First-principles data

DFT (r2SCAN) predicts that Ta4NiB [P4/mcc] has a calculated band gap with spin-orbit coupling of 0.00 eV. DFT (r2SCAN) predicts that Pt6SnGe [P4/mmm] has a calculated band gap with spin-orbit coupling of 0.00 eV. r²SCAN+rVV10 gives Ba3SrIr [Cc] a calculated band gap with spin-orbit coupling of 0.00 eV. DFT (r2SCAN) predicts that ordered Hf0.2Ti0.8Rh [P4/mmm] has a calculated band gap with spin-orbit coupling of 0.00 eV. DFT (r2SCAN) gives Ba4AuIn2 [I4/mmm] a calculated band gap with spin-orbit coupling of 0.00 eV. DFT (r2SCAN) gives La2RhPt [Amm2] a calculated band gap with spin-orbit coupling of 0.00 eV. hybrid DFT (HSE06) gives Cs2NaGeSb2 [Ibam] a calculated band gap with spin-orbit coupling of 0.00 eV. hybrid DFT (HSE06) gives Sc2ZrTe4 [C2/m] a calculated band gap with spin-orbit coupling of 0.00 eV. DFT (r2SCAN) predicts that Ce2Ru2Sn [Cmmm] has a calculated band gap with spin-orbit coupling of 0.00 eV. DFT (r2SCAN) predicts that WMo6 [I4/mmm] has a calculated band gap with spin-orbit coupling of 0.00 eV. r²SCAN+rVV10 gives Pa6P2Te3S [C2/m] a calculated band gap with spin-orbit coupling of 0.00 eV. DFT (r2SCAN) predicts that Sc4CoIr [C2/c] has a calculated band gap with spin-orbit coupling of 0.00 eV. r²SCAN+rVV10 predicts that BaPtCuBi2 [P2_1/m] has a calculated band gap with spin-orbit coupling of 0.00 eV. DFT (r2SCAN) predicts that KCu4Sb2 [R-3m] has a calculated band gap with spin-orbit coupling of 0.00 eV. DFT (r2SCAN) gives Hf4AlGe [I422] a calculated band gap with spin-orbit coupling of 0.00 eV. DFT (r2SCAN) predicts that Ca2RhAu [P4/mmm] has a calculated band gap with spin-orbit coupling of 0.00 eV. DFT (r2SCAN) gives UFe4Al8 [I4/mmm] a calculated band gap with spin-orbit coupling of 0.00 eV. DFT (r2SCAN) predicts that Y3MgIr2PtZn2 [Amm2] has a calculated band gap with spin-orbit coupling of 0.00 eV. DFT (r2SCAN) predicts that BaPtGa4 [Cmcm] has a calculated band gap with spin-orbit coupling of 0.00 eV. DFT (r2SCAN) gives Ni3Ir2B2 [C2/m] a calculated band gap with spin-orbit coupling of 0.00 eV. DFT (r2SCAN) predicts that Mg8PtGe2 [C2/m] has a calculated band gap with spin-orbit coupling of 0.00 eV. hybrid DFT (HSE06) gives Rb4TlY3O8 [R-3m] a calculated band gap with spin-orbit coupling of 2.89 eV. DFT (r2SCAN) gives Sc6AsTe3S2 [C2/m] a calculated band gap with spin-orbit coupling of 0.00 eV. hybrid DFT (HSE06) predicts that tellurium [C2/m] has a calculated band gap with spin-orbit coupling of 0.00 eV. In experiments on Te (P3121), the band gap is 0.33 eV (0 K). DFT (r2SCAN) predicts that MgHfZn6 [Amm2] has a calculated band gap with spin-orbit coupling of 0.00 eV. DFT (r2SCAN) gives Ca2Au8Zn3Ga [C222] a calculated band gap with spin-orbit coupling of 0.00 eV. DFT (r2SCAN) predicts that tungsten diboride [Pmmn] has a calculated band gap with spin-orbit coupling of 0.00 eV. In experiments on WB2 (P63/mmc), the band gap is 0 eV (metallic, no gap). DFT (r2SCAN) gives Sc2Pt9In [P4/mmm] a calculated band gap with spin-orbit coupling of 0.00 eV. r²SCAN+rVV10 predicts that Ag2ReCl7 [C2/c] has a calculated band gap with spin-orbit coupling of 0.00 eV. DFT (r2SCAN) predicts that Ca4Pt2N [I4/mmm] has a calculated band gap with spin-orbit coupling of 0.00 eV. DFT (r2SCAN) predicts that Fe2AuAl [I4/mmm] has a calculated band gap with spin-orbit coupling of 0.00 eV. DFT (r2SCAN) predicts that Y3Pd12Bi [P4/mmm] has a calculated band gap with spin-orbit coupling of 0.00 eV.